Computed values

Formula  Symmetry  Theory  Remark  Formation enthalpy [eV per atom]  observed
ZnNiTe  No. 216  r2SCAN meta-GGA  -  -0.19  -
ZnGe2  Fm-3m  optB88-vdW  -  0.23  -
Ag$_2$AcBSe$_4$  No. 23  DFT (PBEsol)  -  -0.71  -
PtFe$_2$  No. 65  DFT (PBEsol)  -  -0.08  -
MoNiAl  P-6m2  DFT-LDA  -  -0.12  -
half-Heusler VRuSb  F-43m  AM05  -  -0.18  -
ordered Ga$_{0.5}$Al$_{0.5}$Sb  No. 11  r2SCAN meta-GGA  -  -0.12  -
Hf$_3$ScC$_2$S$_2$  No. 156  DFT (PBEsol)  -  -1.45  -
MgCs$_2$ICl$_3$  No. 71  PET-OMAD-S (machine-learned potential)  -  -1.83  -
Ti$_2$SiMoC$_4$  No. 156  BLYP  doubtful: it includes the strain energy of another functional's geometry  -0.16  -
IrNaSSe  No. 160  r2SCAN meta-GGA  -  -0.77  -
NiTiGe  No. 189  SOGGA  -  -0.75  -
TlNi$_5$  No. 65  DFT (PBEsol)  -  0.15  -
Al$_4$Ni$_3$Y  No. 229  HSE06 hybrid DFT  doubtful: it includes the strain energy of another functional's geometry  -0.08  -
Ti4Ir3PtGe4  P-43m  PET-OMAD-S (machine-learned potential)  -  -0.73  -
ZrSbSe  No. 71  r2SCAN+SOC  -  -1.08  -
ScSrPO  No. 26  r2SCAN meta-GGA  -  -2.34  -
Sc$_2$O$_2$Te  No. 164  MACE-MPA-0 (machine-learned potential)  -  -2.79  -
LiNiO2  P21/c  r2SCAN meta-GGA  -  -1.56  LiNiO2 (R-3m): formation enthalpy = -593.2 kJ/mol, or -1.537 eV/atom (powder, 298 K, high-temperature oxide melt drop solution calorimetry)
GaInLi$_2$O$_4$  No. 82  HSE06 hybrid DFT  -  -1.90  -
AgGaS2  P3m1  vdW-DF3-opt1  -  -0.48  AgGaS2 (I-42d): formation enthalpy = -302.8 kJ/mol (298 K, EMF)
OsNbLiSi  No. 216  DFT-LDA  -  -0.51  -
In$_4$SbPBi$_2$  No. 82  r2SCAN+SOC  doubtful: it includes the strain energy of another functional's geometry  -0.16  -
In$_2$YCsBrCl$_5$  No. 1  r2SCAN meta-GGA  -  -1.87  -
SbAsO4  I41/a  DFT (PBEsol)  -  -1.29  -
IrRh  P4/mmm  PET-OMat-S (machine-learned potential)  -  -0.02  -
AlGa$_3$P$_2$Sb$_2$  No. 160  r2SCAN+SOC  -  -0.31  -
Sn$_2$Pt$_2$Ba  No. 139  HSE06 hybrid DFT  -  -0.81  -
Cu$_2$RuW  No. 119  revTPSS  doubtful: it includes the strain energy of another functional's geometry  0.19  -
Cs2HgF5  P4/mmm  HSE06 hybrid DFT  -  -1.97  -
AlGa$_2$InO$_6$  No. 148  r2SCAN meta-GGA  -  -2.23  -
IrBa$_3$O$_6$  No. 12  r2SCAN meta-GGA  not the ground state  -2.22  -